Compound, Space group, Case, Functional, Remark, Result, experiment
BaTlO6I, P312, "F on the O site (F(O)), 1 in 18", HSE06, doubtful: a label or description may not fit the structure that was computed, d_avg (doped site to nearest atom) 2.246 angstrom, -
MgVO3(110) surface, Cmcm, 14.0 Å film, LDA, -, largest local magnetic moment (spin contribution) 0.958 μ_B, -
Ti2Cr2GaS8, Imm2, "neutral Ga antisite on the Cr site (Ga(Cr)), 26-atom cell", SCAN+rVV10, -, electronic DOS in a window of about ±0.4 eV centered on the Fermi energy 0.115 states/eV per atom; spin polarisation of the electronic states near the Fermi level 51.93 %; total spin moment per cell 10.89 μ_B; largest local magnetic moment (spin contribution) 2.875 μ_B, -
MgHfSb, P4/nmm, -, r²SCAN-L, -, computed band gap E_g 0.00 eV, -
HfTiNb2Ge2, I4mm, -, HSE06, -, electronic DOS in a window of about ±0.2 eV centered on the Fermi energy 0.382 states/eV per atom, -
MgPd5Te, P4/mmm, "neutral Mg vacancy, 28-atom cell", r2SCAN, -, electronic DOS in a window of about ±0.4 eV centered on the Fermi energy 0.367 states/eV per atom, -
BaGaSnSb3, P21/m, "neutral vacancy on the Sb sublattice (V(Sb)) (next to 3 Sn), 24-atom cell, from the pure elements", LDA, doubtful: it includes the strain energy of another functional's geometry, formation energy 1.50 eV, -
Au5In, P2/m, -, r2SCAN, -, lattice parameter along the a axis 4.156 angstrom; length of lattice vector b 4.145 angstrom; lattice parameter c 6.614 angstrom, -
orthorhombic Sb2O3, Pccn, -, r2SCAN, -, formation energy per atom -1.47 eV atom⁻¹, "formation enthalpy = -709 kJ/mol (α, orthorhombic)"
Nb3Ru3GeSi2, P-62m, -, optB88-vdW, doubtful: it includes the strain energy of another functional's geometry, formation energy per atom -0.49 eV atom⁻¹, -
LaRuGe3, I4mm, "neutral vacancy on the Ge sublattice (V(Ge)) (5-fold site), 25-atom cell, from the pure elements", r2SCAN, -, formation energy 2.14 eV, -
CoCuSnBi, P3m1, -, LDA, -, electronic DOS in a window of about ±0.2 eV centered on the Fermi energy 0.651 states/eV per atom; Fermi velocity averaged over the Fermi surface 4.756 10⁵ m/s, -
VNi3, Pmmn, -, r²SCAN+rVV10, -, volume per atom 10.8 Å^3/atom, VNi3 (I4/mmm): volume = 11.31 Å³/atom (diffraction)
AsSe2, C2/m, "sheet, 5 layers", HSE06+D3, -, electron affinity χ 4.15 eV, -
Ni2AuCu8, -, "(001) film, about 11 Å thick (on the ordered crystal's own axes), with Ag for the outermost Cu", PBEsol, -, average distance from each atom to its closest neighbor 2.467 angstrom; height difference Δz between the highest and lowest atoms 10.99 angstrom; nearest-neighbor distance between a substituted site and the rest of the film 2.646 angstrom, -
Zr3S2Se4, -, "neutral S antisite on the Se site (S(Se)) (site 2 of 2) in a sheet, 27-atom cell", PBEsol, -, electron affinity χ 5.24 eV, -
CV2, P-3m1, "Au on the vanadium site (Au(V)), 1 in 18", rev-vdW-DF2, -, electronic DOS in a window of about ±0.4 eV centered on the Fermi energy 0.595 states/eV per atom, -
Cs2K2ZnSb2, R-3m, -, LDA, -, bulk modulus K 16 GPa, -
BaAl2S2Se2, Cccm, "As on the S site (As(S)), 1 in 8", HSE06, -, lattice parameter along the a axis 6.115 angstrom; length of lattice vector b 11.37 angstrom; lattice parameter c 11.22 angstrom; average distance from the impurity site to the 2 nearest atoms 2.450 angstrom; volume change per atom 0.816 %, -
Ti2FePtSb2, I-42d, "(110) surface, 8.5 Å film", vdW-DF3-opt2, -, electron affinity χ 4.38 eV, -
NbSn2S6, C2/m, -, r²SCAN+D3(BJ)-ATM, -, volume per atom 22.5 Å^3/atom, -
Ag8Sb(100) surface, I4/mmm, 17.4 Å film, PBEsol, -, surface energy σ 1.07 J m⁻², -
Pt3Ni2CuAl6, Cmmm, "neutral vacancy on the Al sublattice (V(Al)) (next to 6 Al, 4 Ni and 4 Pt), 24-atom cell", vdW-DF3-opt1, -, electronic DOS in a window of about ±0.4 eV centered on the Fermi energy 0.377 states/eV per atom, -
HMnCl3, -, "In on the Mn site (In(Mn)) in a sheet, 1 in 6", LDA, not the ground state; doubtful, total spin moment per cell 24 μ_B; largest local magnetic moment (spin contribution) 4.789 μ_B, -